First-principles data

According to PBEsol, ordered Mg0.5Cd0.5WO4 (space group #3) has an electron effective mass of 2.35 m0.
According to HSE06, an ultrathin sheet of ZrSn3S8 has a conduction band minimum below the vacuum level of 5.66 eV.
According to HSE06@PBE, Ga6P4SbAs (space group Pm) (-3.6% biaxial strain in the (001) plane, other dimensions held) has a calculated direct band gap of 0.939 eV.
At the PBEsol level, Ag3Cu3Sn2 (space group Pm) (-1% biaxial strain in the (001) plane) shows a calculated band gap of 0.00 eV.
According to PBEsol, ordered GeS0.75Te0.25 (space group #166) has an average volume per atom of 20.6 Å³ per atom.
According to PBE+D3(BJ), CuO4I (space group I-42m) has a theoretical density of 4.976 g/cm^3.
According to PBE, RuCoNiGe6 (space group P3m1) (+5.4% shear strain between [1-100] and [0001]) has an electronic density of states near the Fermi level (within about 0.2 eV) of 0.446 states/eV per atom.
According to RPBE, ScVC2 (space group #166) ((10-10) in-plane biaxial strain of +2.4%) has an electronic density of states near the Fermi level (within about 0.2 eV) of 0.223 states/eV per atom and an average electron speed at the Fermi level of 4.218 10⁵ m/s.
At the RPBE level, SnReS3Se (space group #156) shows an electronic density of states near the Fermi level (within about 0.2 eV) of 0.399 states/eV per atom, an electron spin polarization in an energy window around E_F of 63.85 % and a largest atomic spin magnetic moment of 0.795 μ_B.
According to PBE, NiPd3Ge4 (space group #6) has an electronic density of states near the Fermi level (within about 0.2 eV) of 0.282 states/eV per atom.
At the PBE level, Ag3Cu3SnP (space group Pmm2) shows an electronic density of states near the Fermi level (within about 0.2 eV) of 0.239 states/eV per atom.
According to PBE, NbW2Mo3C6 (space group #156) (+4.5% uniaxial deformation along [11-20]) has an electronic density of states near the Fermi level (within about 0.4 eV) of 0.296 states/eV per atom, an E(ε) − E(0) of 28.88 meV/atom and a tension-positive uniaxial stress of 19.43 GPa.
At the PBEsol level, an ultrathin sheet of zirconium disulfide (biaxial strain ε_∥ = +2%) shows a softest optical mode frequency at q = 0 (negative if unstable) of 153.4 cm⁻¹.
According to PBEsol, ordered Sn0.2Ge0.1Si0.7 (space group #44) has a shear modulus (VRH average) of 45.85 GPa, an E_Hill of 114.7 GPa, a Poisson's ratio (Voigt–Reuss–Hill average) of 0.251, a Vickers hardness predicted by an empirical model of 6.923 GPa, a polycrystalline longitudinal elastic wave velocity v_l of 6.111 km s⁻¹ and a polycrystalline shear wave velocity of 3.526 km s⁻¹.
At the PBE level, MnFe3PdNi3 (space group P4mm) (-0.5% uniaxial strain along [110]) shows a magnetization M of 1.76 Bohr magnetons per atom.
At the PBE level, ordered Hf0.5Zr0.5Se2 (space group #119) shows an average volume per atom of 27.1 Å³ per atom.
At the PBEsol level, zinc-blende GaP (space group F-43m) (+3% shear strain between [110] and [001]) shows an average nearest-neighbor distance of 2.339 angstrom, a distance from gallium to the closest atom in its first coordination shell of 2.339 angstrom and a maximum distance from Ga to its first-shell neighbors of 2.369 angstrom.
According to PBE, HfZr2NbO8 (space group #82) (-2% uniaxial deformation along [001]) has a calculated band gap of 0.00 eV.
At the r2SCAN+rVV10 level, B-tantalum pentoxide shows a harmonic average of the effective mass of holes over crystal directions of 3.866 m0.
At the PBE level, CdZnSe2 (space group P3m1) shows an average volume per atom of 26.5 Å³ per atom.
According to SevenNet-0 (machine-learned potential), MoRhAl (space group #47) has a bulk modulus of 159 GPa.
According to PET-OMAD-S (machine-learned potential), ordered Sc0.5Al0.5BN2 (space group #160) (remark: without LO-TO splitting) has a highest optical phonon frequency at Γ of 1111 cm⁻¹.
In experiments on Co (Fm-3m), the saturation moment per atom is 1.7 μB (fcc, bulk phase value). According to LDA (VWN), fcc cobalt has a magnetization M of 1.55 Bohr magnetons per atom.
Experiment gives unstrained WO3 (P21/c) a density of 7.16 g/cm³. According to PBEsol, tungsten trioxide (space group #221) ((110) in-plane biaxial strain of +0.75%) has a theoretical density of 6.946 g/cm^3, an average nearest-neighbor distance of 1.905 angstrom, a distance from tungsten to the closest atom in its first coordination shell of 1.902 angstrom, a maximum distance from W to its first-shell neighbors of 1.915 angstrom and a strain component in the direction normal to (110) of -0.578 %.
According to SevenNet-l3i5 (machine-learned potential), SrFI (space group #194) (remark: without LO-TO splitting) has a highest optical phonon frequency at Γ of 235 cm⁻¹.
According to EAM (force field), TiW (space group Cmmm) (+3% biaxial strain in the (010) plane, other dimensions held) has an E(ε) − E(0) of 39.58 meV/atom and a mean in-plane normal stress in the tension-positive convention of 11.99 GPa.
At the PBEsol level, fluorite-type PtGa2 (space group #225) (fixed AuGa2 cell) shows an average nearest-neighbor distance of 2.634 angstrom and a mean distance between the platinum site and the 8 closest atoms of 2.634 angstrom.
As measured, TiCl4 (P21/c) has a volume of 29.62 Å³/atom (150 K, diffraction). According to PET-OMat-S+D3(BJ) (machine-learned potential), titanium tetrachloride (space group #13) has an average volume per atom of 24.9 Å³ per atom.
According to r2SCAN, AlB3N4 (space group #215) has a theoretical density of 3.431 g/cm^3, an average nearest-neighbor distance of 1.639 angstrom, a lattice parameter along the a axis of 3.823 angstrom and a mean distance between the nitrogen site and the 4 closest atoms of 1.658 angstrom.
At the PBEsol level, NiAgCu2 (space group #164) shows a calculated band gap of 0.00 eV.
As measured, unstrained BaZr0.5Sn0.5O3 (alloy, Pm-3m) has a band gap of 4.2 eV (UV-vis diffuse reflectance at room temperature). At the HSE06@PBE level, Ba2ZrSnO6 (space group #123) ((001) in-plane biaxial strain of +1.2%) shows a calculated direct band gap of 4.239 eV.
At the PBEsol level, CaYGaO4 (space group #107) shows an average volume per atom of 11.8 Å³ per atom.